Computed values

Sc3Ag4Al4 (space group Immm) by the RPA on the volume (on r²SCAN's orbitals) → V_0 (RPA) 18.34 Å^3/atom
β-NaGaO2 by the RPA on the volume (on PBEsol's orbitals) → V_0 (RPA) 13.18 Å^3/atom; vs experiment: volume = 13.12 Å³/atom (diffraction)
Ti3SiO (space group Cmcm) by the RPA on the volume (on r²SCAN's orbitals) → V_0 (RPA) 13.09 Å^3/atom
K2NaAlO3 (space group Cmme) by the RPA on the volume (on PBEsol's orbitals) → V_0 (RPA) 15.35 Å^3/atom
MgAl2SiN4 (space group Pmn2_1) by the RPA on the volume (on r²SCAN's orbitals) → V_0 (RPA) 10.61 Å^3/atom
suolunite (Ca2Si2O5(OH)2·H2O) by the RPA on the volume (on r²SCAN's orbitals) → V_0 (RPA) 10.34 Å^3/atom; vs experiment: volume = 10.29 Å³/atom (diffraction)
BaMg2Sb2 (space group P-3m1) by the RPA on the volume (on r²SCAN's orbitals) → V_0 (RPA) 31.72 Å^3/atom; vs experiment: volume = 31.92 Å³/atom (diffraction)
GaAsO4·H2O (space group P-1) by the RPA on the volume (on r²SCAN's orbitals) → V_0 (RPA) 9.49 Å^3/atom
AuInO2 (space group P6_3/mmc) by the RPA on the volume (on r²SCAN's orbitals) → V_0 (RPA) 14.73 Å^3/atom
Na3BS3 (space group C2/c) by the RPA on the volume (on PBEsol's orbitals) → V_0 (RPA) 20.40 Å^3/atom; vs experiment: volume = 20.90 Å³/atom (diffraction)
SbO2(OH) (space group P2_1/c) by the RPA on the volume (on r²SCAN's orbitals) → V_0 (RPA) 10.90 Å^3/atom
BiInTe2 (space group R-3m) by the RPA on the volume (on r²SCAN's orbitals) → V_0 (RPA) 33.24 Å^3/atom
Mg3Ag7Hg2 (space group P4/mmm) by the RPA on the volume (on r²SCAN's orbitals) → V_0 (RPA) 18.15 Å^3/atom
AgMgGaSe3 (space group Cm) by the RPA on the volume (on r²SCAN's orbitals) → V_0 (RPA) 25.16 Å^3/atom
Li2In(HPO4)(PO4) (space group P2_1) by the RPA on the volume (on r²SCAN's orbitals) → V_0 (RPA) 10.74 Å^3/atom
FeB-type LaSi (space group Pnma) by the RPA on the volume (on r²SCAN's orbitals) → V_0 (RPA) 25.41 Å^3/atom; vs experiment: volume = 25.16 Å³/atom (diffraction)
BaTcO3 (space group Pm-3m) by the RPA on the volume (on r²SCAN's orbitals) → V_0 (RPA) 13.07 Å^3/atom
Li2PdCl4 (space group Cmce) by the RPA on the volume (on r²SCAN's orbitals) → V_0 (RPA) 19.81 Å^3/atom
SrAg6Ge2 (space group P4/mmm) by the RPA on the volume (on r²SCAN's orbitals) → V_0 (RPA) 19.43 Å^3/atom
Mg2SeS (space group P-4m2) by the RPA on the volume (on r²SCAN's orbitals) → V_0 (RPA) 24.18 Å^3/atom
RbLiMoO4 (space group Cc) by the RPA on the volume (on r²SCAN's orbitals) → V_0 (RPA) 18.03 Å^3/atom
ZrTaC2 (space group R-3m) by the RPA on the volume (on r²SCAN's orbitals) → V_0 (RPA) 11.85 Å^3/atom
CuTaO3 (space group C2/m) by the RPA on the volume (on r²SCAN's orbitals) → V_0 (RPA) 13.73 Å^3/atom
NaHgPO4 (space group Cmcm) by the RPA on the volume (on PBEsol's orbitals) → V_0 (RPA) 12.73 Å^3/atom